With PBE+D3, we obtain for a sheet of BiSbI6 [R3] (2 layers) an ionization potential of 6.14 eV. Calculations on the Sn_Sb defect (site 2 of 2) in a sheet of BiSb3O4Br4 (1 of 6 replaced) with PBEsol (remark: doubtful) yield an ionization potential of 5.88 eV. With HSE06@PBE, we obtain for an AlGa3N4(010) slab [Cm] (4.7-Å-thick slab) an ionization potential of 6.30 eV. With PBEsol, we obtain for a zirconium oxide(100) slab [P4_2/nmc] (3.6-Å-thick slab) an ionization potential of 6.16 eV. With PBEsol+D3(BJ), we obtain for a (110) slab of vacancy-ordered double perovskite cesium hexachlorostannate(IV) [Fm-3m] (7.3-Å-thick slab) an ionization potential of 6.89 eV. With PBEsol, we obtain for a zinc(II) selenide(110) slab (12.0-Å-thick slab) an ionization potential of 5.65 eV. Measurements on it find an ionisation energy of 6.82 eV ((110) face). With PBEsol, we obtain for a (10-10) film of AlAs (about 14 Å thick, with P for the outermost As) an ionization potential of 5.49 eV. Calculations on a Ge2Si(001) slab [Cmcm] (hydrogen-terminated film, 16.4 Å thick) with HSE06@PBE yield an ionization potential of 4.55 eV. Calculations on a ZrCdCSe(11-20) slab [P3m1] (8.0-Å-thick slab) with PW91 yield an ionization potential of 4.66 eV. Calculations on a neutral Hf vacancy in a sheet of Hf2SnS6 (27-atom cell) with r2SCAN (remark: doubtful) yield an ionization potential of 6.72 eV. With vdW-DF2, we obtain for a sheet of WMoTe4 [Pmma] (1 layer) an ionization potential of 5.10 eV. With HSE06, we obtain for the (11-20) surface of Al2NP [R3m] (3.4 Å film) an ionization potential of 6.45 eV.